[DFT-PBE] Zn2TeSe (P-4m2), -1% biaxial strain in the (100) plane (remark: without LO-TO splitting): highest phonon wavenumber at q = 0 (without LO–TO splitting) = 186 1/cm
[MACE-MPA-0 (machine-learned potential)] TiMoRh3Co3 (P-4m2, tetragonal) (remark: without LO-TO splitting): highest phonon wavenumber at q = 0 (without LO–TO splitting) = 233 1/cm
[PBE+D3] tetragonal BaCu2S2 (remark: without LO-TO splitting): highest phonon wavenumber at q = 0 (without LO–TO splitting) = 290 1/cm
[DFT-PBEsol] In2PAs (P-4m2, tetragonal), uniaxially strained by +0.75% along [001] (remark: without LO-TO splitting): highest phonon wavenumber at q = 0 (without LO–TO splitting) = 293 1/cm
[MACE-MPA-0+D3(BJ) (machine-learned potential)] Mo2SSe2Te (P3m1, trigonal), ε_biax = +1.6% in the (0001) plane (remark: without LO-TO splitting): highest phonon wavenumber at q = 0 (without LO–TO splitting) = 400 1/cm
[DFT (LDA)] Ga2PSb (R-3m, rhombohedral) (remark: without LO-TO splitting): highest phonon wavenumber at q = 0 (without LO–TO splitting) = 189 1/cm
[MACE-MPA-0+D3(BJ) (machine-learned potential)] t-HfO2, at a pressure of 2 GPa (remark: without LO-TO splitting): highest phonon wavenumber at q = 0 (without LO–TO splitting) = 674 1/cm [measured: HfO2 (monoclinic, P21/c) at ambient pressure: highest zone-centre phonon 774 cm⁻¹ (highest Raman-active mode, Raman spectroscopy)]
[DFT-PBE] MgPd (Pm-3m, cubic), using the MgAg cell parameters (remark: without LO-TO splitting): highest phonon wavenumber at q = 0 (without LO–TO splitting) = 180 1/cm
[DFT-PBEsol] SiGe (P3m1, trigonal) (remark: without LO-TO splitting): highest phonon wavenumber at q = 0 (without LO–TO splitting) = 477 1/cm [measured: Si0.5Ge0.5 (diamond-type random alloy, Fd-3m): highest zone-centre phonon 490 cm⁻¹ (film, 300 K, Raman scattering)]
[DFT (LDA)] Hg3S2Se (P3m1, trigonal), at a pressure of 6 GPa (remark: without LO-TO splitting): highest phonon wavenumber at q = 0 (without LO–TO splitting) = 315 1/cm
[PET-OMat-S (machine-learned potential)] TiMoAl4 (F222, orthorhombic) (remark: without LO-TO splitting): highest phonon wavenumber at q = 0 (without LO–TO splitting) = 369 1/cm
[SevenNet-0 (machine-learned potential)] InAlCdO4 (R3m, rhombohedral) (remark: without LO-TO splitting): highest phonon wavenumber at q = 0 (without LO–TO splitting) = 615 1/cm
[SevenNet-0 (machine-learned potential)] Hf3ZrN4 (Cmmm, orthorhombic) (remark: without LO-TO splitting): highest phonon wavenumber at q = 0 (without LO–TO splitting) = 490 1/cm
[GFN1-xTB (tight binding)] rock-salt VN (remark: without LO-TO splitting): highest phonon wavenumber at q = 0 (without LO–TO splitting) = 351 1/cm
[SevenNet-l3i5 (machine-learned potential)] VFeO3 (R32) (remark: without LO-TO splitting): highest phonon wavenumber at q = 0 (without LO–TO splitting) = 712 1/cm
[CHGNet 0.3.0 (machine-learned potential)] KCdI3 (Pm-3m, cubic) (remark: without LO-TO splitting): highest phonon wavenumber at q = 0 (without LO–TO splitting) = 86 1/cm
[SevenNet-0 (machine-learned potential)] LaRu2Si2 (I4/mmm, tetragonal) (remark: without LO-TO splitting): highest phonon wavenumber at q = 0 (without LO–TO splitting) = 328 1/cm
[MACE-MPA-0+D3(BJ) (machine-learned potential)] L12 Pd3Sn (Pm-3m, cubic), uniaxially strained by +0.5% along [111] (remark: without LO-TO splitting): highest phonon wavenumber at q = 0 (without LO–TO splitting) = 211 1/cm
[PET-OMat-S (machine-learned potential)] V2CN (P4/mmm), -0.8% biaxial strain in the (110) plane (remark: without LO-TO splitting): highest phonon wavenumber at q = 0 (without LO–TO splitting) = 648 1/cm
[PET-OMat-S (machine-learned potential)] In3BP4 (Pm, monoclinic) (remark: without LO-TO splitting): highest phonon wavenumber at q = 0 (without LO–TO splitting) = 652 1/cm
[DFT-PBEsol] Ge3Si (P6_3mc, hexagonal), ε_biax = -2.4% in the (0001) plane (remark: without LO-TO splitting): highest phonon wavenumber at q = 0 (without LO–TO splitting) = 416 1/cm
[DFT (LDA)] InGaN2 (P3m1), +1.2% shear strain between [0001] and [1-100] (remark: without LO-TO splitting): highest phonon wavenumber at q = 0 (without LO–TO splitting) = 668 1/cm
[MACE-MPA-0+D3(BJ) (machine-learned potential)] In2Al3P2As3 (R3m, rhombohedral), at a pressure of 4 GPa (remark: without LO-TO splitting): highest phonon wavenumber at q = 0 (without LO–TO splitting) = 444 1/cm
[DFT-PBEsol] SiC3 (P-4m2, tetragonal), +4.5% biaxial strain in (001), no Poisson relaxation (remark: without LO-TO splitting): highest phonon wavenumber at q = 0 (without LO–TO splitting) = 980 1/cm